First-principles data

## AsCsIn₄Sb [I4̄m2, No. 119], nonmagnetic calculation
r2SCAN meta-GGA results
mean atomic volume: 36.0 Å^3/atom

## TbTl [Pm3̄m, No. 221]
r2SCAN meta-GGA results
enthalpy of formation: -0.47 eV per atom

## HgO₃Sb [P3̄1m, No. 162]
r2SCAN meta-GGA results
mean atomic volume: 18.3 Å^3/atom

## Br₄Ga₂I₃K [P1, No. 1]
r2SCAN+rVV10 results
enthalpy of formation: -1.01 eV per atom

## delafossite copper tantalum nitride [R3̄m, No. 166]
DFT (PBE) results
enthalpy of formation: -0.53 eV per atom

## Br₂CsFSn [Cmcm, No. 63]
r2SCAN meta-GGA results
magnetization M: 0.00 μ_B/atom

## hexagonal potassium hexafluorogermanate [P6₃mc, No. 186]
r2SCAN meta-GGA results
bulk elastic modulus: 29 GPa

## PbSe₄Sr₃ [Pm3̄m, No. 221]
r2SCAN+rVV10 results
enthalpy of formation: -1.96 eV per atom

## Ti₂W [P3̄m1, No. 164]
r2SCAN meta-GGA results
density: 9.47 g/cc
E_compound − E_competing phases: 46 meV per atom
cohesive energy Ec: 5.77 eV per atom
DOS(EF): 1.02 per eV per atom

## Ca₂In [Pnma, No. 62]
r2SCAN+rVV10 results
flat-surface solar absorptance: 42 %
plasmonic quality factor −ε1/ε2 at 300 nm: 0.14
median-to-maximum ratio of the plasma frequencies along the three principal axes: 0.90

## Mg₇O₁₃Si₃ [P4̄3n, No. 218]
r2SCAN+rVV10 results
remark: without LO-TO splitting
highest Γ-point phonon frequency: 988 cm⁻¹

## Au₃Bi₂Cs₃ [R3̄m, No. 166]
r2SCAN+rVV10 results
enthalpy of formation: -0.45 eV per atom

## KLuS₂ (potassium lutetium sulfide) [R3̄m, No. 166]
HSE06 hybrid DFT results
mean atomic volume: 25.0 Å^3/atom
measured: volume = 24.61 Å³/atom (301 K, diffraction)

## anatase (titanium dioxide)
r2SCAN, of the electrons alone, at long wavelengths results
refractive index: 2.452
linear birefringence: 0.090
measured: refractive index = 2.52 (anatase), size of the birefringence = 0.073 (anatase, at 589 nm, uniaxial negative)

## Ni₆ScV [P6₃/mmc, No. 194]
r2SCAN meta-GGA results
enthalpy of formation: -0.30 eV per atom

## BaBrNSr [R3̄m, No. 166]
r2SCAN+rVV10 results
enthalpy of formation: -1.52 eV per atom

## AlBaLi₄ [R3̄m, No. 166]
DFT (PBEsol) results
enthalpy of formation: -0.04 eV per atom

## CsLaO₂ [P6₃/mmc, No. 194]
DD-r2SCANH with spin-orbit coupling results
calculated band-gap energy: 5.29 eV

## 2H-WTe2 [P63/mmc]
r2SCAN+rVV10 results
electron effective mass m*: 0.46 m₀

## CsTaWO6 [Ima2]
r2SCAN meta-GGA results
clamped-ion permittivity ε∞ computed with the r2SCAN functional: 4.55

## O₁₃S₄Sr [P1, No. 1]
r2SCAN+rVV10 results
static dielectric constant ε0: 5.6

## MgPdZn [P4/nmm, No. 129]
DFT (PBEsol) results
enthalpy of formation: -0.44 eV per atom

## SbTeY [P4/nmm, No. 129]
r2SCAN+rVV10 results
enthalpy of formation: -1.32 eV per atom

## ReNCl4 [I4]
HSE06 hybrid DFT results
calculated band-gap energy: 1.90 eV